Calculated properties

CrFe2ZnN [P4/mmm, #123]
functional: MACE-MPA-0 (machine-learned potential)
remark: without LO-TO splitting
top zone-centre optical mode: 462 cm⁻¹

chalcopyrite BeGeN2
functional: DFT-r2SCAN
remark: without LO-TO splitting
top zone-centre optical mode: 782 cm⁻¹

Nb5Mo3 [Pmm2, #25]
functional: DFT-PBEsol
remark: without LO-TO splitting
top zone-centre optical mode: 260 cm⁻¹

MgGeN2 [R3m, #160], -0.5% uniaxial strain along [0001]
functional: DFT-PBEsol
remark: without LO-TO splitting
top zone-centre optical mode: 825 cm⁻¹

PbO2 [I41/amd, #141], +1.5% biaxial strain in the (100) plane
functional: DFT (LDA)
remark: without LO-TO splitting
top zone-centre optical mode: 667 cm⁻¹
observed: unstrained PbO2 (P42/mnm): highest zone-centre phonon 653 cm⁻¹ (Raman)

MgPt2Al [I4/mmm], on the lattice of MgPt2In
functional: DFT-HSE06
remark: without LO-TO splitting
top zone-centre optical mode: 300 cm⁻¹

Ba2IrCu [R3m, #160], -1.5% biaxial strain in the (0001) plane
functional: PET-OMAD-S (machine-learned potential)
remark: without LO-TO splitting
top zone-centre optical mode: 213 cm⁻¹

InMoO4F [C2/m, #12], -3% uniaxial strain along [001]
functional: DFT-PBEsol
remark: without LO-TO splitting
top zone-centre optical mode: 978 cm⁻¹

Ca3AlN3 [P4/mmm, #123]
functional: DFT-PBEsol
remark: without LO-TO splitting
top zone-centre optical mode: 950 cm⁻¹

BaN2 [C2/c, #15]
functional: DFT-HSE06
remark: without LO-TO splitting
top zone-centre optical mode: 1686 cm⁻¹

Y3TiN4 [Cmmm, #65]
functional: DFT-PBEsol
remark: without LO-TO splitting
top zone-centre optical mode: 627 cm⁻¹

Ti2Mg [I4/mmm, #139]
functional: LDA+SOC
remark: without LO-TO splitting
top zone-centre optical mode: 289 cm⁻¹

Ta2WCo [Fm-3m, #225], on the lattice of Ta2WRu
functional: DFT-HSE06
remark: without LO-TO splitting
top zone-centre optical mode: 208 cm⁻¹

Zn7Sb [P-6m2]
functional: MACE-MPA-0 (machine-learned potential)
remark: without LO-TO splitting
top zone-centre optical mode: 164 cm⁻¹

NbCoSi [F-43m, #216], +1.5% uniaxial strain along [111]
functional: DFT-PBEsol
remark: without LO-TO splitting
top zone-centre optical mode: 339 cm⁻¹

Hf4Nb4InSn [Cmmm]
functional: PET-OMat-S (machine-learned potential)
remark: without LO-TO splitting
top zone-centre optical mode: 218 cm⁻¹